DFT results

compound	space group	case	method	remark	result	observed
Na3VSSe3	#160	-	HSE12s	-	wavenumber of the lowest-lying optical phonon at the Brillouin zone centre (negative if imaginary) 32.55 cm⁻¹	-
ZrTiV3Pt	#160	-	HSE06 hybrid DFT	-	calculated E_gap 0.00 eV	-
SrWO4	#13	+3% uniaxial strain parallel to [001]	r2SCAN meta-GGA	doubtful	CBM effective mass 2.72 m₀	-
C2H2N2S	#62	-	HSE06+D3(BJ)	without LO-TO splitting	highest phonon wavenumber at q = 0 (without LO–TO splitting) 3517 cm⁻¹	-
Mg2Cu	#123	-	EAM (force field)	-	relative energy vs. the P-3m1 polymorph 299.3 meV/atom	-
C13H12N2O2	#2	-	HSE06+D3	-	lattice parameter along the a axis 6.638 Å; unit-cell parameter b 8.909 Å; c 10.61 Å; theoretical density 1.383 g cm⁻³; mean nearest-neighbour (NN) spacing 1.149 Å; minimum first-shell distance around C 1.081 Å	a = 6.737, b = 9.515, c = 10.495 Å (single crystal, 298 K, single-crystal X-ray diffraction, on the paper's own axes)
Pd2Te	#194	-	HSE06 hybrid DFT	-	average volume per atom 19.3 Å³ per atom	-
Sr2LaMn2O7	#107	alternating spin-up and spin-down (100) planes	DFT (PBEsol)	-	total magnetic moment per atom 0.00 Bohr magnetons per atom	-
AlSe	#225	-	r2SCAN meta-GGA	-	theoretical density 4.382 g cm⁻³; mean nearest-neighbour (NN) spacing 2.718 Å; lattice parameter along the a axis 5.436 Å; Al-site bond length averaged over the 6 nearest neighbours 2.718 Å	-
Ge3Si2C	#8	-	PET-OMAD-S (machine-learned potential)	-	elastic-constant Debye temperature T_D 459.1 K	-
wurtzite-derived beta-CuGaO2	-	-0.8% uniaxial strain parallel to [001]	CAM-B3LYP	-	calculated E_gap 4.46 eV	CuGaO2 (Pna21): optical gap 1.47 eV (at an unstated temperature, by diffuse reflectance, on a powder)
D022 VAl3	-	+1% biaxial strain parallel to (110)	WC	-	density of states within about 0.2 eV of the Fermi energy 0.257 states/eV per atom; mean carrier speed at the Fermi energy 1.996 10⁵ m/s; strain-induced change in total energy 3.048 meV/atom; mean in-plane stress (negative in compression) 3.122 GPa	-
Pt5CuP	#123	-1.5% biaxial strain parallel to (001)	r²SCAN-L	-	density of states within about 0.2 eV of the Fermi energy 0.689 states/eV per atom	-
GeBr4	#121	-	mTASK	-	calculated E_gap 4.58 eV	-
kesterite Cu2ZnGeTe4	-	+1.5% uniaxial strain parallel to [001]	HSE12	-	calculated E_g^dir 0.965 eV	-
scheelite-type CaMoO4	-	-	DFT-LDA	-	CBM effective mass 2.92 m₀	-
Nb5Ag3	#35	-	HSE06 hybrid DFT	doubtful: it includes the strain energy of another functional's geometry	enthalpy of formation 0.12 eV per atom	-
NbSnTe4	#12	-	rev-vdW-DF2	-	density of states within about 0.2 eV of the Fermi energy 0.425 states/eV per atom	-
Co6PtPd	Fm-3m	-	DFT (PBEsol)	-	density of states within about 0.2 eV of the Fermi energy 1.125 states/eV per atom; spin polarization P close to the Fermi level -74.69 %; maximum local spin moment 1.803 μB	-
PbB2SnO6	R-3	-	DFT-LDA	-	hole effective mass (harmonic mean over directions) 1.880 m₀	-
Mg2GeO4	#122	-	rigid-ion Morse (force field)	-	C44 60.28 GPa; Poisson's ratio (Voigt–Reuss–Hill average) 0.362	-
Ta8CP3	#89	-	SevenNet-l3i5 (machine-learned potential)	-	average volume per atom 15.1 Å³ per atom	-
MnRuSi2	#4	-	PET-OMat-S (machine-learned potential)	-	arithmetic mean of the Voigt and Reuss shear moduli 99.85 GPa; VRH Young's modulus 249.6 GPa; Poisson's ratio (Voigt–Reuss–Hill average) 0.250; aggregate compressional wave velocity V_P 6.525 km s⁻¹; speed of sound (shear waves, polycrystal) 3.767 km s⁻¹; elastic-constant Debye temperature T_D 536.2 K	-
LuSbO4	#88	-	r2SCAN meta-GGA	-	calculated E_g^dir 3.054 eV	-
CoCu2	#164	+1.5% biaxial strain parallel to (0001)	DFT-LDA	-	density of states within about 0.2 eV of the Fermi energy 0.844 states/eV per atom; mean carrier speed at the Fermi energy 3.653 10⁵ m/s; spin polarization P close to the Fermi level -56.04 %; maximum local spin moment 1.451 μB; magnetocrystalline anisotropy energy (positive for an easy axis) 0.018 meV/atom; uniaxial magnetocrystalline anisotropy constant K_u (positive for easy axis) 0.251 MJ/m³	-
Ru2Co2Ni3	#65	with the lattice vectors of Fe2Co2Ni3	r2SCAN meta-GGA	-	total magnetic moment per atom 0.96 Bohr magnetons per atom	-
NbFe2Ni5	#139	with the lattice vectors of CrFe2Ni5	r2SCAN meta-GGA	doubtful: it relaxed to a cell whose proportions differ from the given one's by over 8%	calculated E_gap 0.00 eV	-
Cs2KRbS6	#8	-	r2SCAN meta-GGA	-	enthalpy of formation -0.99 eV per atom	-
Ga7P4As3	#160	-	MACE-MPA-0 (machine-learned potential)	-	arithmetic mean of the Voigt and Reuss shear moduli 39.83 GPa; VRH Young's modulus 101.5 GPa; C11 133.8 GPa; C12 49.25 GPa; C13 41.83 GPa; C33 142.3 GPa	-
Ti3Pd2PtIn3	#189	+3.6% [0001] uniaxial strain, lateral dimensions fixed	HISS	-	calculated E_gap 0.00 eV	-
Fe5Sn	#12	in the ferromagnetic phase	vdW-DF2	-	total magnetic moment per atom 1.89 Bohr magnetons per atom	-
BaSrHgGe	F-43m	-	r2SCAN meta-GGA	-	average volume per atom 32.1 Å³ per atom	-